- rock-salt aluminum nitride(110) surface, slab thickness = 5.7 Å: HSEsol computed smallest direct gap 1.940 eV [measured: AlN (F-43m): smallest direct gap 5.93 eV (film, spectroscopic ellipsometry)]